Computed values

| formula | space group | system | functional | volume per atom [Å^3/atom] | lab value |
|---|---|---|---|---|---|
| titanium(II) chloride (TiCl₂) | #194 | - | HSE06+D3 | 19.7 | - |
| RbNi₁₂Cu₃Zn₇Te₂ | #123 | - | r2SCAN | 13.9 | - |
| Na₃Si₂B₆ | #164 | - | r2SCAN | 13.4 | - |
| Cs₂MgCl₄ | #62 | - | r2SCAN+rVV10 | 33.3 | volume 34.72 Å³/atom (diffraction) |
| AlRhO3 | R3c | - | r2SCAN | 9.6 | - |
| HfTe | #166 | - | r2SCAN+rVV10 | 27.3 | - |
| CsEuF4 | Pnma | - | r2SCAN | 16.8 | - |
| Ru11HIO47 | P1 | - | optB86b-vdW | 15.4 | - |
| FeZrF₆ | #71 | - | r2SCAN+U | 16.9 | - |
| Bi₈Se | #11 | - | r2SCAN+rVV10 | 34.5 | - |
| (H₃O)Ti₂O₃(HF)F₃·2H₂O | #4 | ISPIN = 1 | r2SCAN+rVV10 | 9.3 | - |
| NaCaAlGeO₅ | #4 | - | r2SCAN | 11.6 | - |
| rhombohedral LaGaO3 | R-3c | - | r2SCAN | 11.8 | volume 11.91 Å³/atom (diffraction) |
| Gd₂BeB₂O₇ | #113 | - | r2SCAN | 10.0 | - |
| Sc₂Ni₂Pd₇Zn₇ | #65 | - | r2SCAN | 14.2 | - |
| Th3GeO8 | I-42m | - | HSE06 | 14.1 | - |
| PtTi₄O₁₀ | #88 | - | r2SCAN+U | 11.6 | - |
| Y₂ThSiON₄ | #36 | - | r2SCAN | 15.2 | - |
| tantalum(III) nitride (TaN) | #194 | - | r2SCAN | 10.7 | TaN (P6/mmm): volume 11.28 Å³/atom (diffraction) |
| Sc2Ge3Cl | Cmcm | - | r2SCAN+rVV10 | 18.5 | - |
| BaGdO₃ | #167 | - | r2SCAN | 16.7 | - |
| Ti₆Sn₄W₃MoO₃₂ | #1 | - | r2SCAN+rVV10 | 11.2 | - |
| Mo₅N₉ | #187 | - | r2SCAN | 9.5 | - |
| Cu3Al2Te5 | Cmc21 | - | r2SCAN | 26.9 | - |
| Ba₃Sc₈In₃S₁₆ | #166 | - | r2SCAN+rVV10 | 23.9 | - |
| Pb₂₆BeS₂₇ | #160 | ISPIN = 1 | r2SCAN+rVV10 | 26.2 | - |
| RbK₆Mo₃O₁₃ | #2 | - | r2SCAN+U | 19.2 | - |
| Cs₆Na₃F₂ | #127 | - | r2SCAN+rVV10 | 50.8 | - |
| ZnBeSe₂ | #31 | - | HSEsol | 19.4 | - |
| CaHf₂N₃ | #164 | - | r2SCAN+rVV10 | 12.3 | - |
| Na₂Ba₃Ca₅B₆N₁₂ | #166 | - | HSE06 | 15.5 | - |
| Tl3InO6 | Ia-3 | - | r2SCAN | 14.4 | - |